Simulation summary

Experiment gives AgAlS2 (I-42d) a refractive index of 2.3 (chalcopyrite).
Q: What does HSE06 hybrid DFT give for chalcopyrite silver thioaluminate?
A: The electronic dielectric constant is 5.02, the index of refraction is 2.24, the birefringence Δn is 0.067, the sub-bandgap reflectance is 0.147 and the electronic polarisability is 11.6 Å³ per formula unit.

Task: estimate the r2SCAN meta-GGA result for Y₂O₂Te (yttrium oxytelluride) (I4/mmm, No. 139).
Answer: electronic dielectric constant 6.30, ionic dielectric constant 16.9, index of refraction 2.51, birefringence Δn 0.300, sub-bandgap reflectance 0.185 and electronic polarisability 14.6 Å³ per formula unit

Task: estimate the r²SCAN and r²SCAN+rVV10 result for MgGa₂SnAs₄ (I4̄2m, No. 121).
Answer: electronic dielectric constant 11.0, ionic dielectric constant 2.28, index of refraction 3.32, birefringence Δn 0.046, sub-bandgap reflectance 0.288 and electronic polarisability 36.5 Å³ per formula unit

Task: estimate the HSE06 hybrid DFT result for RbHoS₂ (R3̄m, No. 166).
Answer: electronic dielectric constant 4.36, index of refraction 2.09, birefringence Δn 0.187, sub-bandgap reflectance 0.124 and electronic polarisability 13.4 Å³ per formula unit

Task: estimate the HSE06 hybrid DFT result for MgHgSe₂ (Pmn2₁, No. 31).
Answer: electronic dielectric constant 6.25, index of refraction 2.50, birefringence Δn 0.084, sub-bandgap reflectance 0.184 and electronic polarisability 16.7 Å³ per formula unit

Q: What does r2SCAN meta-GGA give for Al2CS (I-42d)?
A: The electronic dielectric constant is 6.02, the ionic dielectric constant is 3.90, the index of refraction is 2.45, the birefringence Δn is 0.064, the sub-bandgap reflectance is 0.177 and the electronic polarisability is 9.10 Å³ per formula unit.

Task: estimate the HSE06 hybrid DFT result for CaLaMnNbO₆ (Pc, No. 7).
Answer: electronic dielectric constant 4.47, index of refraction 2.11, birefringence Δn 0.027, sub-bandgap reflectance 0.128 and electronic polarisability 16.4 Å³ per formula unit

Q: What does r²SCAN and r²SCAN+rVV10 give for CaBiBS₄ (C2/m, No. 12)?
A: The electronic dielectric constant is 6.04, the ionic dielectric constant is 20.7, the index of refraction is 2.46, the birefringence Δn is 0.578, the sub-bandgap reflectance is 0.178 and the electronic polarisability is 24.1 Å³ per formula unit.

Q: What does HSE06 hybrid DFT give for Ca₆GeO₈ (Fm3̄m, No. 225)?
A: The electronic dielectric constant is 3.18, the index of refraction is 1.78, the birefringence Δn is 0.000, the sub-bandgap reflectance is 0.079 and the electronic polarisability is 20.9 Å³ per formula unit.

Q: What does r²SCAN+U and HSE06 give for Li2CoSiO4 (Pna21)?
A: The electronic dielectric constant is 2.87, the ionic dielectric constant is 3.39, the index of refraction is 1.69, the birefringence Δn is 0.038, the sub-bandgap reflectance is 0.066 and the electronic polarisability is 7.51 Å³ per formula unit.

In the lab, Gd2Ti2O7 (Fd-3m) shows a refractive index of 2.34 (film, approximate).
Task: estimate the HSE06 hybrid DFT result for Gd2Ti2O7 (C2/m).
Answer: electronic dielectric constant 3.67, index of refraction 1.92, birefringence Δn 0.049, sub-bandgap reflectance 0.099 and electronic polarisability 18.8 Å³ per formula unit

Q: What does HSE06 hybrid DFT give for Sm2OSeF2 (P63/m)?
A: The electronic dielectric constant is 4.29, the index of refraction is 2.07, the birefringence Δn is 0.167, the sub-bandgap reflectance is 0.122 and the electronic polarisability is 12.8 Å³ per formula unit.

Q: What does r²SCAN+U and HSE06 give for CuNiO₂ (C2/m, No. 12)?
A: The electronic dielectric constant is 5.46, the ionic dielectric constant is 4.73, the index of refraction is 2.34, the birefringence Δn is 0.351, the sub-bandgap reflectance is 0.160 and the electronic polarisability is 5.49 Å³ per formula unit.

Q: What does HSE06 hybrid DFT give for Sr₃ZrV₂O₉ (C2, No. 5)?
A: The electronic dielectric constant is 4.97, the index of refraction is 2.23, the birefringence Δn is 0.041, the sub-bandgap reflectance is 0.145 and the electronic polarisability is 25.2 Å³ per formula unit.

Q: What does r2SCAN meta-GGA give for La₂Ti₃O₉ (C2/m, No. 12) (remark: has imaginary modes)?
A: The electronic dielectric constant is 5.83, the index of refraction is 2.41, the birefringence Δn is 0.015, the sub-bandgap reflectance is 0.171, the electronic polarisability is 25.7 Å³ per formula unit and the highest longitudinal-optic (LO) polar mode frequency is 890 cm⁻¹.

Task: estimate the HSE06 hybrid DFT result for K₃As (tripotassium arsenide) (P6₃/mmc, No. 194).
Answer: electronic dielectric constant 6.05, index of refraction 2.46, birefringence Δn 0.159, sub-bandgap reflectance 0.178 and electronic polarisability 21.8 Å³ per formula unit

Task: estimate the r2SCAN meta-GGA result for SrZrSiO₅ (C2/c, No. 15).
Answer: electronic dielectric constant 3.43, index of refraction 1.85, birefringence Δn 0.095, sub-bandgap reflectance 0.089, electronic polarisability 11.6 Å³ per formula unit and highest longitudinal-optic (LO) polar mode frequency 978 cm⁻¹

Q: What does HSE06 hybrid DFT give for Sr3Al3Ge2SbO14 (P321)?
A: The electronic dielectric constant is 2.97, the index of refraction is 1.72, the birefringence Δn is 0.013, the sub-bandgap reflectance is 0.070 and the electronic polarisability is 28.6 Å³ per formula unit.

Q: What does r2SCAN meta-GGA give for AgZnF₃ (R3̄c, No. 167) (remark: has imaginary modes)?
A: The electronic dielectric constant is 2.86, the index of refraction is 1.69, the birefringence Δn is 0.007, the sub-bandgap reflectance is 0.066, the electronic polarisability is 5.67 Å³ per formula unit and the highest longitudinal-optic (LO) polar mode frequency is 479 cm⁻¹.

Q: What does r²SCAN and r²SCAN+rVV10 give for Ba₂CaAs₂ (P2₁/c, No. 14)?
A: The electronic dielectric constant is 7.15, the ionic dielectric constant is 9.29, the index of refraction is 2.67, the birefringence Δn is 0.056, the sub-bandgap reflectance is 0.208 and the electronic polarisability is 28.2 Å³ per formula unit.

Q: What does r2SCAN meta-GGA give for Li₂In₂GeS₆ (Cc, No. 9)?
A: The electronic dielectric constant is 4.79, the ionic dielectric constant is 4.22, the index of refraction is 2.19, the birefringence Δn is 0.147, the sub-bandgap reflectance is 0.139 and the electronic polarisability is 33.7 Å³ per formula unit.

Q: What does r²SCAN+U and HSE06 give for K2NaNiF6 (I4/mmm)?
A: The electronic dielectric constant is 2.18, the ionic dielectric constant is 3.99, the index of refraction is 1.48, the birefringence Δn is 0.026, the sub-bandgap reflectance is 0.037 and the electronic polarisability is 9.15 Å³ per formula unit.

Experimentally, YTiO3 (Pnma) has an electronic permittivity of 4.1 (along a, 25 K, far-infrared ellipsometry).
Task: estimate the PBEsol+U result for perovskite YTiO₃.
Answer: electronic dielectric constant 5.11, ionic dielectric constant 14.6, index of refraction 2.26, birefringence Δn 0.058, sub-bandgap reflectance 0.150 and electronic polarisability 7.98 Å³ per formula unit

Task: estimate the r²SCAN and r²SCAN+rVV10 result for Mg₂In₂Se₅ (P3̄m1, No. 164).
Answer: electronic dielectric constant 6.30, ionic dielectric constant 5.69, index of refraction 2.51, birefringence Δn 0.086, sub-bandgap reflectance 0.185 and electronic polarisability 35.1 Å³ per formula unit